Hf<sub>2</sub>N<sub>2</sub>O (I4/mmm, No. 139) | DFT-PBEsol (remark: doubtful: two programs disagree under PBEsol) | direction-averaged lattice contribution to the thermal conductivity at room temperature 25.17 W m-1 K-1 | κ<sub>L</sub>,c(300 K) 16.54 W m-1 K-1 | isotopically pure lattice thermal conductivity κ<sub>pure</sub> at room temperature, averaged over x, y and z 25.28 W m-1 K-1 | signed birefringence (n<sub>ε</sub> − n<sub>ω</sub>) -0.445
CaCdF4 (P4/mmm), 1 + 1 superlattice | DFT-r2SCAN (remark: doubtful) | direction-averaged lattice contribution to the thermal conductivity at room temperature 4.585 W m-1 K-1 | lattice contribution to the thermal conductivity normal to the c axis at room temperature 4.778 W m-1 K-1 | κ<sub>L</sub>,c(300 K) 4.199 W m-1 K-1 | isotopically pure lattice thermal conductivity κ<sub>pure</sub> at room temperature, averaged over x, y and z 4.600 W m-1 K-1
1T-SnSe<sub>2</sub> (P-3m1, No. 164) | r2SCAN+D3(BJ) | direction-averaged lattice contribution to the thermal conductivity at room temperature 6.931 W m-1 K-1 | lattice contribution to the thermal conductivity normal to the c axis at room temperature 9.690 W m-1 K-1 | isotopically pure lattice thermal conductivity κ<sub>pure</sub> at room temperature, averaged over x, y and z 7.064 W m-1 K-1 [observed: thermal conductivity = 6.9 W/(m K) (single crystal, in the basal plane, 300 K, laser flash)]
cubic ZnS, strained +1.5% in shear between [110] and [001] | PET-OMAD-S (machine-learned potential) | direction-averaged lattice contribution to the thermal conductivity at room temperature 41.27 W m-1 K-1 | isotopically pure lattice thermal conductivity κ<sub>pure</sub> at room temperature, averaged over x, y and z 47.81 W m-1 K-1 [observed: unstrained ZnS (zincblende, F-43m): thermal conductivity = 26.4 W/(m K) (273 K, natural mineral)]
AlGaN<sub>2</sub> (P3m1, No. 156), (2+2) SL | DFT-r2SCAN | direction-averaged lattice contribution to the thermal conductivity at room temperature 145.5 W m-1 K-1 | lattice contribution to the thermal conductivity normal to the c axis at room temperature 175.1 W m-1 K-1 | κ<sub>L</sub>,c(300 K) 86.29 W m-1 K-1 | isotopically pure lattice thermal conductivity κ<sub>pure</sub> at room temperature, averaged over x, y and z 156.4 W m-1 K-1
CdHgSeTe (Pmm2) | PET-OMAD-S (machine-learned potential) | direction-averaged lattice contribution to the thermal conductivity at room temperature 0.810 W m-1 K-1 | isotopically pure lattice thermal conductivity κ<sub>pure</sub> at room temperature, averaged over x, y and z 0.812 W m-1 K-1
MgTe (R3m, No. 160), +1% isotropic strain within the (0001) plane | PET-OMat-S (machine-learned potential) | direction-averaged lattice contribution to the thermal conductivity at room temperature 11.67 W m-1 K-1 | lattice contribution to the thermal conductivity normal to the c axis at room temperature 11.90 W m-1 K-1 | κ<sub>L</sub>,c(300 K) 11.22 W m-1 K-1 | isotopically pure lattice thermal conductivity κ<sub>pure</sub> at room temperature, averaged over x, y and z 12.16 W m-1 K-1
wurtzite CdSe (P6<sub>3</sub>mc, No. 186) | DFT-r2SCAN | direction-averaged lattice contribution to the thermal conductivity at room temperature 8.244 W m-1 K-1 | lattice contribution to the thermal conductivity normal to the c axis at room temperature 8.128 W m-1 K-1 | κ<sub>L</sub>,c(300 K) 8.475 W m-1 K-1 | isotopically pure lattice thermal conductivity κ<sub>pure</sub> at room temperature, averaged over x, y and z 8.463 W m-1 K-1 [observed: thermal conductivity = 0.09 W/(cm K) (wurtzite, 300 K), thermal conductivity = 6.2 W/(m K) (hexagonal, point group 6mm, single crystal, in the basal plane, 293 K), thermal conductivity = 6.9 W/(m K) (hexagonal, single crystal, along c)]
Ga<sub>2</sub>S<sub>2</sub>Se (I4<sub>1</sub>md, No. 109) | PET-OMAD-S+D3(BJ) (machine-learned potential) | direction-averaged lattice contribution to the thermal conductivity at room temperature 2.686 W m-1 K-1 | lattice contribution to the thermal conductivity normal to the c axis at room temperature 2.547 W m-1 K-1 | κ<sub>L</sub>,c(300 K) 2.965 W m-1 K-1 | isotopically pure lattice thermal conductivity κ<sub>pure</sub> at room temperature, averaged over x, y and z 2.719 W m-1 K-1
PdP<sub>2</sub> (C2/c, No. 15) | PET-MAD-S 1.6 (machine-learned potential) | direction-averaged lattice contribution to the thermal conductivity at room temperature 35.82 W m-1 K-1 | isotopically pure lattice thermal conductivity κ<sub>pure</sub> at room temperature, averaged over x, y and z 38.14 W m-1 K-1
RbKZn2F6 (Fm-3m) | PET-MAD-S 1.6 (machine-learned potential) | direction-averaged lattice contribution to the thermal conductivity at room temperature 2.792 W m-1 K-1 | isotopically pure lattice thermal conductivity κ<sub>pure</sub> at room temperature, averaged over x, y and z 2.800 W m-1 K-1
stannite-type Cu<sub>2</sub>ZnGeTe<sub>4</sub> | PET-OMat-S (machine-learned potential) | direction-averaged lattice contribution to the thermal conductivity at room temperature 7.424 W m-1 K-1 | lattice contribution to the thermal conductivity normal to the c axis at room temperature 7.800 W m-1 K-1 | κ<sub>L</sub>,c(300 K) 6.674 W m-1 K-1 | isotopically pure lattice thermal conductivity κ<sub>pure</sub> at room temperature, averaged over x, y and z 7.592 W m-1 K-1 [observed: thermal conductivity = 3.8 W/(m K) (295 K, less the electrons' part, room-temperature lattice conductivity)]
2H-CuAlO2 (P63/mmc), -1.5% uniaxial strain along [1-100] | PET-OMAD-S (machine-learned potential) | direction-averaged lattice contribution to the thermal conductivity at room temperature 49.51 W m-1 K-1 | lattice contribution to the thermal conductivity normal to the c axis at room temperature 50.19 W m-1 K-1 | κ<sub>L</sub>,c(300 K) 48.14 W m-1 K-1 | isotopically pure lattice thermal conductivity κ<sub>pure</sub> at room temperature, averaged over x, y and z 50.10 W m-1 K-1 [observed: unstrained CuAlO2 (delafossite, R-3m): thermal conductivity = 3.5 W/(m K) (298 K, bulk material), thermal conductivity = 3.5 W/(m K) (298 K)]
Zn<sub>4</sub>SSe<sub>3</sub> (P-43m, No. 215), under 4 GPa pressure | PET-MAD-S 1.6+D3(BJ) (machine-learned potential) | direction-averaged lattice contribution to the thermal conductivity at room temperature 19.87 W m-1 K-1 | isotopically pure lattice thermal conductivity κ<sub>pure</sub> at room temperature, averaged over x, y and z 20.77 W m-1 K-1
BeZn<sub>5</sub>S<sub>6</sub> (P3m1, No. 156) | DFT-r2SCAN (remark: doubtful) | direction-averaged lattice contribution to the thermal conductivity at room temperature 18.32 W m-1 K-1 | lattice contribution to the thermal conductivity normal to the c axis at room temperature 19.54 W m-1 K-1 | isotopically pure lattice thermal conductivity κ<sub>pure</sub> at room temperature, averaged over x, y and z 19.78 W m-1 K-1
chalcopyrite CuInS<sub>2</sub> (I-42d, No. 122) | PET-OMat-S+D3(BJ) (machine-learned potential) | direction-averaged lattice contribution to the thermal conductivity at room temperature 8.470 W m-1 K-1 | lattice contribution to the thermal conductivity normal to the c axis at room temperature 8.258 W m-1 K-1 | κ<sub>L</sub>,c(300 K) 8.893 W m-1 K-1 | isotopically pure lattice thermal conductivity κ<sub>pure</sub> at room temperature, averaged over x, y and z 8.511 W m-1 K-1 [observed: thermal conductivity = 0.037 W/(cm K), or 3.7 W/(m K) (chalcopyrite)]
Sc<sub>2</sub>Se<sub>3</sub> (C2/c, No. 15) | PET-MAD-S 1.6 (machine-learned potential) | direction-averaged lattice contribution to the thermal conductivity at room temperature 3.725 W m-1 K-1 | isotopically pure lattice thermal conductivity κ<sub>pure</sub> at room temperature, averaged over x, y and z 3.792 W m-1 K-1
CdZn2S2Se (I-4m2), at 1 GPa | PET-OMat-S (machine-learned potential) | direction-averaged lattice contribution to the thermal conductivity at room temperature 12.38 W m-1 K-1 | lattice contribution to the thermal conductivity normal to the c axis at room temperature 13.32 W m-1 K-1 | isotopically pure lattice thermal conductivity κ<sub>pure</sub> at room temperature, averaged over x, y and z 12.90 W m-1 K-1
Al<sub>2</sub>BAs<sub>3</sub> (I-4m2, No. 119) | PET-OMAD-S+D3(BJ) (machine-learned potential) | direction-averaged lattice contribution to the thermal conductivity at room temperature 38.16 W m-1 K-1 | lattice contribution to the thermal conductivity normal to the c axis at room temperature 44.88 W m-1 K-1 | isotopically pure lattice thermal conductivity κ<sub>pure</sub> at room temperature, averaged over x, y and z 38.56 W m-1 K-1
AsNO (P-4, No. 81) | PET-OMat-S (machine-learned potential) | direction-averaged lattice contribution to the thermal conductivity at room temperature 15.52 W m-1 K-1 | lattice contribution to the thermal conductivity normal to the c axis at room temperature 17.60 W m-1 K-1 | κ<sub>L</sub>,c(300 K) 11.37 W m-1 K-1 | isotopically pure lattice thermal conductivity κ<sub>pure</sub> at room temperature, averaged over x, y and z 15.53 W m-1 K-1
CaZrN<sub>2</sub> (R-3m, No. 166) | PET-OMat-S (machine-learned potential) | direction-averaged lattice contribution to the thermal conductivity at room temperature 9.674 W m-1 K-1 | lattice contribution to the thermal conductivity normal to the c axis at room temperature 11.05 W m-1 K-1 | κ<sub>L</sub>,c(300 K) 6.929 W m-1 K-1 | isotopically pure lattice thermal conductivity κ<sub>pure</sub> at room temperature, averaged over x, y and z 9.871 W m-1 K-1
MgCN<sub>2</sub> (R-3m, No. 166), -2% [11-20] uniaxial strain | PET-MAD-S 1.6 (machine-learned potential) | direction-averaged lattice contribution to the thermal conductivity at room temperature 25.22 W m-1 K-1 | lattice contribution to the thermal conductivity normal to the c axis at room temperature 24.18 W m-1 K-1 | κ<sub>L</sub>,c(300 K) 27.30 W m-1 K-1 | isotopically pure lattice thermal conductivity κ<sub>pure</sub> at room temperature, averaged over x, y and z 26.13 W m-1 K-1
LiZrRhSi (F-43m, No. 216) | DFT-r2SCAN | direction-averaged lattice contribution to the thermal conductivity at room temperature 12.47 W m-1 K-1 | isotopically pure lattice thermal conductivity κ<sub>pure</sub> at room temperature, averaged over x, y and z 12.79 W m-1 K-1
Hg<sub>3</sub>Zn<sub>3</sub>S<sub>5</sub>Se (P3m1, No. 156) | DFT-PBEsol (remark: doubtful) | direction-averaged lattice contribution to the thermal conductivity at room temperature 1.894 W m-1 K-1 | lattice contribution to the thermal conductivity normal to the c axis at room temperature 2.265 W m-1 K-1 | isotopically pure lattice thermal conductivity κ<sub>pure</sub> at room temperature, averaged over x, y and z 1.920 W m-1 K-1